Tm5Co4Si14 (P21/c): calculated and measured properties

### Volume
| source | value | notes |
|---|---|---|
| DFT-r2SCAN | 15.67 Å³/atom | calculated |
| experiment | 15.85 Å³/atom | 293 K, diffraction |